When MnPd$_{9}$Zn$_{2}$ in P4/mmm is calculated with r2SCAN, the log moment slope with log volume is 0.44 and the hydrostatic bulk modulus is 167 GPa.
When Sc$_{6}$NiAl$_{2}$ in P$\bar{6}$2m is calculated with r2SCAN, the log moment slope with log volume is -0.06 and the hydrostatic bulk modulus is 74.4 GPa.
When Y$_{6}$RuSn$_{2}$ in P$\bar{6}$2m is calculated with r2SCAN, the log moment slope with log volume is 0.67 and the hydrostatic bulk modulus is 65.5 GPa.
When V4GeSiN2 in P-6m2 is calculated with r2SCAN, the log moment slope with log volume is 3.82 and the hydrostatic bulk modulus is 169 GPa.
Experimentally, B13N2 (R-3m) has a bulk modulus of 205 GPa (related to alpha-rhombohedral boron, powder, 300 K, synchrotron XRD in diamond-anvil cell to 30 GPa). When B13N2 in R-3m is calculated with r2SCAN, the log moment slope with log volume is 0.42 and the hydrostatic bulk modulus is 249 GPa.
When Ti$_{4}$Nb$_{2}$In in C2/m is calculated with r2SCAN, the log moment slope with log volume is 1.49 and the hydrostatic bulk modulus is 115 GPa.
When HfZr$_{2}$NbZn$_{8}$ in R3m is calculated with r2SCAN, the log moment slope with log volume is 0.81 and the hydrostatic bulk modulus is 124 GPa.
We ran r2SCAN on SrVCoAs2 in I-4m2 and found that its log moment slope with log volume is 1.33 and its hydrostatic bulk modulus is 65.7 GPa.
We ran r2SCAN on NiPt$_{5}$As in P4/mmm and found that its log moment slope with log volume is 1.55 and its hydrostatic bulk modulus is 210 GPa.
When La$_{5}$Pb$_{3}$Se in P6$_{3}$/mcm is calculated with r2SCAN, the log moment slope with log volume is 0.20 and the hydrostatic bulk modulus is 52.0 GPa.
When V$_{2}$AuAl in I4/mmm is calculated with r2SCAN, the log moment slope with log volume is 2.08 and the hydrostatic bulk modulus is 141 GPa.
When TaCo$_{4}$Al$_{3}$ in I4/mmm is calculated with r2SCAN, the log moment slope with log volume is 1.55 and the hydrostatic bulk modulus is 197 GPa.
We ran r2SCAN on Cu$_{3}$CrO$_{6}$ in R$\bar{3}$ and found that its log moment slope with log volume is 1.35 and its hydrostatic bulk modulus is 181 GPa.
When CrMn$_{6}$SnN$_{2}$ in P4/mmm is calculated with r2SCAN, the log moment slope with log volume is 0.78 and the hydrostatic bulk modulus is 105 GPa.
When Sc$_{3}$Zr$_{3}$FeSb$_{2}$ in P$\bar{6}$2m is calculated with r2SCAN, the log moment slope with log volume is 1.01 and the hydrostatic bulk modulus is 78.6 GPa.
When MnCoB in Pnma is calculated with r2SCAN, the log moment slope with log volume is 0.80 and the hydrostatic bulk modulus is 205 GPa.
When Hf$_{2}$FeGe$_{2}$ in C2/m is calculated with r2SCAN, the log moment slope with log volume is 1.70 and the hydrostatic bulk modulus is 145 GPa.
We ran r2SCAN on ZrNbFe$_{4}$ in F$\bar{4}$3m and found that its log moment slope with log volume is 1.31 and its hydrostatic bulk modulus is 151 GPa.
When MnCo$_{3}$Al$_{4}$ in P4/mmm is calculated with r2SCAN, the log moment slope with log volume is 2.95 and the hydrostatic bulk modulus is 140 GPa.
When CaY$_{12}$Co$_{6}$ in Im$\bar{3}$ is calculated with r2SCAN, the log moment slope with log volume is 3.16 and the hydrostatic bulk modulus is 40.5 GPa.
When Ba7AgSb2O2 in I4/mmm is calculated with r2SCAN+rVV10, the log moment slope with log volume is -0.02 and the hydrostatic bulk modulus is 36.5 GPa.
Experimentally, FeB (Pnma) has a bulk modulus of 248 GPa (powder, X-ray diffraction in a diamond anvil cell to 24 GPa). We ran r2SCAN on FeB in Cmcm and found that its log moment slope with log volume is 1.17 and its hydrostatic bulk modulus is 258 GPa.
When La12Co6Ni in Im-3 is calculated with r2SCAN, the log moment slope with log volume is 2.57 and the hydrostatic bulk modulus is 36.6 GPa.
We ran r2SCAN on TiCo$_{3}$Zn$_{2}$ in Cmmm and found that its log moment slope with log volume is 2.36 and its hydrostatic bulk modulus is 146 GPa.
When CrVTe$_{4}$ in C2/m is calculated with r2SCAN+rVV10, the log moment slope with log volume is 0.48 and the hydrostatic bulk modulus is 37.5 GPa.
We ran r2SCAN on MnInZrS$_{3}$ in Cmcm and found that its log moment slope with log volume is 0.08 and its hydrostatic bulk modulus is 27.5 GPa.
When Cr$_{2}$HfS$_{4}$ in C2/m is calculated with r2SCAN, the log moment slope with log volume is 0.90 and the hydrostatic bulk modulus is 72.6 GPa.
We ran r2SCAN+U on Mn$_{3}$SiS$_{2}$F$_{6}$ in C2 and found that its log moment slope with log volume is 0.08 and its hydrostatic bulk modulus is 62.8 GPa.
We ran r2SCAN on TmFe₂Ge₂ in I4/mmm (remark: 4f moments left out) and found that its log moment slope with log volume is 0.57 and its hydrostatic bulk modulus is 119 GPa.
When Sr3Fe2TeO9 in P-3c1 is calculated with r2SCAN+U, the log moment slope with log volume is 0.02 and the hydrostatic bulk modulus is 149 GPa.
We ran r2SCAN on Y$_{2}$Mn$_{3}$RuGe$_{4}$ in P$\bar{4}$m2 and found that its log moment slope with log volume is 0.72 and its hydrostatic bulk modulus is 104 GPa.
We ran r2SCAN on Hf2FeGa in P4/mmm and found that its log moment slope with log volume is 1.57 and its hydrostatic bulk modulus is 134 GPa.